Computed values

Calculations on AsNbO4 (Cmcm, no. 63) with GGA-PBE yield a hole eff. mass (directional harmonic avg.) of 0.465 mₑ.
Calculations on RuCo3GeSi3 (R3, no. 146) with PET-OMat-S (machine-learned potential) (remark: without LO-TO splitting) yield a highest-frequency Γ mode without LO–TO splitting of 402 cm^-1.
With optB88-vdW, we obtain for TiSnS2Se2 (P2/m, no. 10) (-2% biaxial strain in the (100) plane) a volume per atom of 22.9 A^3/atom.
With PET-OMat-S (machine-learned potential), we obtain for PbAlAsSe (P4/mmm, no. 123) a volume per atom of 24.5 A^3/atom.
Calculations on ordered Mg0.75Zn0.25O (Pmmm, no. 47) (+1.12% shear strain between [001] and [100]) with GGA-PBE yield a ⟨d_NN⟩ of 2.117 angstrom, a minimum first-shell distance around Zn of 2.134 angstrom and a longest Zn–neighbour distance in the first coordination sphere of 2.182 angstrom.
Calculations on NiAs-type NiSb (started as P63/mmc) with GGA-PBEsol yield a compression modulus of 129 GPa.
Calculations on AgCrS2 (R3m, no. 160) (+2% uniaxial strain along [0001]) with GGA-PBEsol yield a largest local magnetic moment (spin contribution) of 2.785 μ_B. In experiments on unstrained AgCrS2 (R3m), the ordered moment is 2.66 μB (for Cr, 1.5 K, neutron powder diffraction).
With RPBE+D3, we obtain for InAlN2 (Pmn21) a calculated E_g of 1.01 eV. In experiments on Al0.5In0.5N (alloy, wurtzite, P63mc), the optical gap is 2.56 eV (film, sputtered on sapphire, degenerate n-type 10^20-10^21 cm-3, Burstein-Moss shifted).
Calculations on cubic LaCoO3 with MACE-MPA-0 (machine-learned potential) yield a volume per atom of 11.7 A^3/atom. In the lab, it shows a volume of 11.15 Å³/atom (diffraction).
Calculations on ordered Sn0.125Ge0.875Se (Cm, no. 8) (-1% uniaxial strain along [100]) with rev-vdW-DF2 yield a lattice parameter a of 8.756 angstrom, a cell parameter along the b axis of 7.881 angstrom, a lattice constant c of 11.09 angstrom, a density of 5.465 g/cm^3, a ⟨d_NN⟩ of 2.599 angstrom and a minimum first-shell distance around Sn of 2.800 angstrom.
With GGA-PBE, we obtain for BaSrZrTiO6 (Pmmm) (remark: doubtful: it includes the strain energy of another functional's geometry) a formation energy per atom of -3.17 eV atom⁻¹.
With GGA-PBEsol, we obtain for NaCrSe2 (R-3m, no. 166) (+1.5% uniaxial strain along [1-100]) a lattice constant c of 20.12 angstrom, a density of 4.765 g/cm^3, a ⟨d_NN⟩ of 2.637 angstrom, a minimum first-shell distance around Cr of 2.531 angstrom, a longest Cr–neighbour distance in the first coordination sphere of 2.545 angstrom and an avg. transverse strain ε_T of -0.403 %. Experimentally, unstrained NaCrSe2 (rhombohedral, R-3m) has a = 3.729, c = 20.48 Å.